Calculated properties

MS-PBEl run on CdHg2Zn2Se5 (R3m), +1.2% biaxial strain in the (0001) plane finished: V/N = 27.4 Å³/atom
mBEEF run on Ti₂VSi₃ (Amm2), under an applied pressure of 12 GPa finished: V/N = 12.9 Å³/atom
PET-MAD-S 1.6 (machine-learned potential) run on ZnCN₂ (R3̄m), (112̄0) plane strained biaxially by -1.6% finished: V/N = 10.4 Å³/atom; vs observed: unstrained ZnCN2 (I-42d): volume 13.16 Å³/atom (293 K, diffraction)
PBEsol run on FeGa2Se4 (I-42m) finished: V/N = 23.3 Å³/atom
r²SCAN run on CaMnSi₂O₆ (R3̄), -2% uniaxial deformation along [112̄0] finished: V/N = 12.6 Å³/atom; vs observed: unstrained CaMnSi2O6 (C2/c): volume 11.65 Å³/atom (diffraction)
r²SCAN+D3(BJ)-ATM run on Sc₂ZrGaN (P4/mmm) finished: V/N = 16.7 Å³/atom
PBEsol run on ScNb₂Mg (P4/mmm) finished: V/N = 18.9 Å³/atom
PBEsol run on MgIr₂ (Fd3̄m) finished: V/N = 16.2 Å³/atom; vs observed: MgIr2 (P63/mmc): volume 16.17 Å³/atom (diffraction)